Compound & Space group & Case & experiment & Theory & Remark & Result \\
\hline
VPd$_{3}$ & P6$_{3}$/mmc & - & VPd3 (I4/mmm): transverse speed of sound 2.664 km/s (polycrystal, ultrasonic) & r2SCAN & - & transverse sound velocity v$_{t}$ of the polycrystalline aggregate 2.418 km/s; Debye temperature Θ$_{D}$ from the average sound velocity 331.9 K \\
BaAg2Ge2 & I4/mmm & +2.4% uniaxial strain along [100] & unstrained BaAg2Ge2 (I4/mmm): volume 22.42 Å³/atom (diffraction) & SevenNet-l3i5 (machine-learned potential) & - & volume per atom 24.0 Å^3/atom \\
PuSi3 & P4/mmm & - & - & HSE06 & doubtful: the result may have an error that comes from the set-up or the analysis & largest local spin magnetic moment μ$_{spin}$ 4.559 μ_B \\
NbSn$_{2}$Se$_{2}$S$_{4}$ & C2/m & +0.75% biaxial strain in the (001) plane & - & HSEsol & - & calculated band gap 0.00 eV \\
CaAlGe & P-6m2 & - & - & PET-OMAD-S (machine-learned potential) & - & frequency of the lowest Γ-point optical mode (negative values denote imaginary frequencies) 53.97 cm⁻¹ \\
Mg2Hg6S5Se3 & P3m1 & -1.2% biaxial strain in the (11-20) plane & - & PBEsol & - & energy difference ΔE with respect to the unstrained lattice 1.588 meV/atom; ⟨σ$_{∥}$⟩ (tension positive) -0.795 GPa \\
stibnite diantimony trisulfide & Pnma & +0.75% shear strain between [001] and [010] & unstrained Sb2S3 (orthorhombic, Pnma): band gap 1.72 eV (298 K, direct) & r2SCAN+D3(BJ) & - & calculated band gap 1.47 eV \\
Sn2TiSe5S & Cm & - & - & MS-PBEl & doubtful: it includes the strain energy of another functional's geometry & formation energy per atom -0.55 eV per atom \\
MnRu$_{8}$Pt$_{2}$Pd & Amm2 & - & - & MACE-MPA-0 (machine-learned potential) & not the ground state & bulk modulus B 274 GPa \\
RhGa & P213 & -2% biaxial strain in the (001) plane & unstrained RhGa (Pm-3m): volume 13.55 Å³/atom (diffraction) & PET-MAD-S 1.6 (machine-learned potential) & - & volume per atom 13.8 Å^3/atom \\
Ta$_{2}$V$_{2}$Si$_{4}$As$_{3}$P & I4mm & - & - & MS1 & - & electronic DOS in a window of about ±0.4 eV centered on the Fermi energy 0.226 states/eV per atom \\
pyrite-type GeN$_{2}$ & Pa$\bar{3}$ & - & - & GW (G0W0 from r2SCAN) & - & calculated band gap 4.07 eV \\
CsNaMgPb & Ama2 & - & - & r2SCAN & - & mass per unit volume 3.842 g/cm³; avg. NN distance r$_{NN}$ 3.239 Å; a-axis lattice constant 6.716 Å; b lattice parameter 9.075 Å; unit-cell parameter c 10.99 Å; average distance from the Na site to its 15 nearest neighbors 4.185 Å \\
MgFe$_{2}$O$_{3}$ & C2/m & - & - & r2SCAN & - & volume per atom 9.6 Å^3/atom \\
Mn6O & P-31m & -0.75% uniaxial strain along [11-20] & - & vdW-DF3-opt1 & - & electronic DOS in a window of about ±0.2 eV centered on the Fermi energy 1.125 states/eV per atom \\
Pt$_{3}$AgGa$_{2}$ & P4/mmm & - & - & PBEsol & - & elastic tensor component C$_{33}$ 237.4 GPa; elastic tensor component C$_{44}$ 36.17 GPa; ν$_{VRH}$ 0.393; longitudinal acoustic velocity (polycrystalline average) 4.024 km/s; transverse sound velocity v$_{t}$ of the polycrystalline aggregate 1.688 km/s; Debye temperature Θ$_{D}$ from the average sound velocity 230.8 K \\
Fr$_{2}$Pd$_{2}$Br$_{3}$Cl$_{3}$ & R$\bar{3}$m & - & - & r2SCAN & - & volume per atom 27.8 Å^3/atom \\
GaAl$_{2}$Bi$_{3}$ & P3m1 & - & - & optPBE-vdW & - & volume per atom 33.7 Å^3/atom \\
ScB$_{3}$N$_{4}$ & P$\bar{4}$3m & - & - & HSE06 & - & volume per atom 7.7 Å^3/atom \\
Sb$_{2}$SeS$_{2}$ & - & freestanding sheet & - & HSE06@PBE & - & calculated minimum vertical band gap 1.809 eV \\
RaTiF$_{6}$ & R$\bar{3}$m & - & - & r2SCAN & - & formation energy per atom -3.97 eV per atom \\
Mn$_{2}$B$_{2}$Al MAB phase & Cmmm & - & band gap 0 eV (metallic, no gap) & r2SCAN-L & - & calculated band gap 0.00 eV \\
RuCrAs$_{2}$ & Pmc2$_{1}$ & - & - & r2SCAN & doubtful & formation energy per atom -0.33 eV per atom \\
brownmillerite Sr$_{2}$Fe$_{2}$O$_{5}$ & Pbcm & +0.8% uniaxial strain along [010] & Sr2Fe2O5 (Ima2): band gap 2.0 eV (film, optical transmission edge) & r2SCAN+rVV10 & - & calculated band gap 0.00 eV \\